Ti3GeO8 in P-4m2 by DFT (r2SCAN) => volume 23.4 Å3/atom
Ga5PN2Sb2 in R3m by DFT (r2SCAN) => volume 19.6 Å3/atom
Ag2HgPbTe4 in I-42m by DFT (r2SCAN) => volume 34.8 Å3/atom
tin(IV) sulfide (SnS2) in I-42d by DFT (r2SCAN) => volume 28.9 Å3/atom
pyrite-type ZnSe2 in Pa-3 by DFT (PBEsol) => volume 20.3 Å3/atom
SrCa2Sb2 in P-3m1 by DFT (r2SCAN) => volume 36.5 Å3/atom
Sr3PdAs4 in Immm, (001) biaxial strain, ε = -1.2% by DFT (PBEsol) => volume 26.0 Å3/atom
SrSn2Ge2 in P-3m1 by DFT (r2SCAN) => volume 28.1 Å3/atom
Na2YAgBr6 in R3 by hybrid DFT (HSE06) => volume 32.5 Å3/atom
molybdenum phosphide (MoP) in P-6m2 by optB88-vdW => volume 14.7 Å3/atom; vs experiment: volume 14.35 Å³/atom (diffraction)
V3Ni2 in I4/mmm, uniaxial strain ∥ [001]: -1% by r²SCAN+rVV10 => volume 11.8 Å3/atom
HgPb2ZnTe4 in C2/m by DFT (r2SCAN) => volume 30.4 Å3/atom
SrTiPt2Al in I-4m2 by hybrid DFT (HSE06) => volume 20.2 Å3/atom
ilmenite CdSnO3 in R-3, -2.4% biaxial strain in the (10-10) plane by PET-MAD-S 1.6 (machine-learned potential) => volume 12.7 Å3/atom
Y2LaNi in P4mm by DFT (r2SCAN) => volume 27.8 Å3/atom
SiC in Pmm2 by PET-MAD-S 1.6 (machine-learned potential) => volume 10.7 Å3/atom; vs experiment: SiC (R3m): volume 10.33 Å³/atom (diffraction)